Computed values

r2SCAN+rVV10 gives a random alloy of Mo0.85Zr0.15S2 [R3m] a cell volume per atom of 18.5 A^3/atom.

DFT (r2SCAN) gives a randomly substituted solid solution of SrZr0.625Sn0.375O3 [I4/mcm, no. 140] (remark: The cell didn't keep the structure that is given, since the atoms of one kind of site moved 0.33 Å together, so its values are those of a distorted form) a cell volume per atom of 13.7 A^3/atom.

DFT (r2SCAN) predicts that a random alloy of MnAl0.5Mg0.5Ge [P4/nmm] has a cell volume per atom of 16.6 A^3/atom.

DFT (r2SCAN) predicts that kusachiite (copper bismuth oxide) has a cell volume per atom of 15.1 A^3/atom. When Bi2CuO4 (P4/ncc) is measured, the volume is 14.96 Å³/atom (2 K, diffraction).

r2SCAN+rVV10 predicts that As2Se3 [C2/m] has a cell volume per atom of 24.2 A^3/atom. In experiments on it, the volume is 23.13 Å³/atom (diffraction).

DFT (r2SCAN) gives a randomly substituted solid solution of Mn0.25Rh0.75Sn2 [I4/mcm, no. 140] a cell volume per atom of 20.0 A^3/atom.

DFT (r2SCAN) predicts that tetragonal Mg3 Pu1 Rh4 [P4/mmm, no. 123] has a cell volume per atom of 16.1 A^3/atom.

r2SCAN+rVV10 predicts that monoclinic Cl5 Na1 Tc1 [C2/c, no. 15] has a cell volume per atom of 23.9 A^3/atom.

DFT (r2SCAN) gives a randomly substituted solid solution of V0.25Mn0.75B2 [P6/mmm, no. 191] a cell volume per atom of 7.9 A^3/atom.

r2SCAN+rVV10 predicts that monoclinic C16H6Cu2N16 [P2_1/c, no. 14] has a cell volume per atom of 11.6 A^3/atom.

DFT (r2SCAN) predicts that a randomly substituted solid solution of Zr0.75Th0.25Ge2 [Cmcm, no. 63] has a cell volume per atom of 19.7 A^3/atom.

r2SCAN+U gives orthorhombic Mn1 O6 Sb1 V1 [Pbcn, no. 60] a cell volume per atom of 11.0 A^3/atom. Experimentally, it has a volume of 11.01 Å³/atom (diffraction).

DFT (r2SCAN) predicts that a random alloy of Fe0.5Pd1.5MnAl [I4/mmm] has a cell volume per atom of 14.1 A^3/atom.

r2SCAN+U gives cubic Ni2 O7 Sc2 [Fd-3m, no. 227] a cell volume per atom of 9.6 A^3/atom.

DFT (r2SCAN) predicts that TmAcWO6 [P312] has a cell volume per atom of 15.2 A^3/atom.

DFT (r2SCAN) predicts that a randomly substituted solid solution of Y5Si2.25Sn0.75 [P6_3/mcm, no. 193] has a cell volume per atom of 25.7 A^3/atom.

DFT (r2SCAN) predicts that a random alloy of YNb0.5Ta0.5O4 [C2/c] has a cell volume per atom of 12.3 A^3/atom.

DFT (r2SCAN) gives beta-dicalcium silicate a cell volume per atom of 12.3 A^3/atom. Experimentally, it has a volume of 12.32 Å³/atom (diffraction).

r2SCAN+rVV10 predicts that orthorhombic Bi2 Mg1 [Cmcm, no. 63] has a cell volume per atom of 29.2 A^3/atom.

DFT (r2SCAN) predicts that orthorhombic Ca3 Mn1 N3 [Cmcm, no. 63] has a cell volume per atom of 15.2 A^3/atom.

DFT (r2SCAN) predicts that stannite-type silver zinc tin sulfide has a cell volume per atom of 22.9 A^3/atom.

r2SCAN+rVV10 gives BiO(IO3) [Pca21] a cell volume per atom of 14.7 A^3/atom. Measurements on it find a volume of 14.96 Å³/atom (296 K, diffraction).

DFT (r2SCAN) gives a randomly substituted solid solution of ScS0.233P0.767 [Fm-3m, no. 225] a cell volume per atom of 18.5 A^3/atom.

DFT (r2SCAN) gives rhombohedral indium sulfide (In2S3) [R-3c, no. 167] a cell volume per atom of 22.3 A^3/atom. In experiments on In2S3 (R-3c), the volume is 21.83 Å³/atom (diffraction).

DFT (r2SCAN) predicts that ZrGe2 [Cmcm] has a cell volume per atom of 18.3 A^3/atom. Experiment gives it a volume of 17.78 Å³/atom (diffraction).

r2SCAN+U gives beta-bismuth ferrite [Pnma, no. 62] a cell volume per atom of 12.0 A^3/atom. When BiFeO3 (R3c) is measured, the volume is 12.40 Å³/atom (10 K, diffraction).

DFT (r2SCAN) gives a randomly substituted solid solution of Nb2Al0.75Ga0.25C [P6_3/mmc, no. 194] a cell volume per atom of 14.5 A^3/atom.

DFT (r2SCAN) gives a randomly substituted solid solution of CuAl0.893B0.107Se2 [I-42d, no. 122] a cell volume per atom of 21.1 A^3/atom.

DFT (r2SCAN) predicts that orthorhombic P14 Sn1 Zn1 [Pnma, no. 62] has a cell volume per atom of 21.2 A^3/atom.

DFT (r2SCAN) gives a random alloy of Sc0.75Zr0.25Al3 [Pm-3m] a cell volume per atom of 17.0 A^3/atom.

DFT (r2SCAN) gives tetragonal Nd1 P2 Ru2 [I4/mmm, no. 139] a cell volume per atom of 16.9 A^3/atom.

r2SCAN+rVV10 gives a random alloy of AgIn0.1Ga0.9Te2 [I-42d] a cell volume per atom of 30.5 A^3/atom.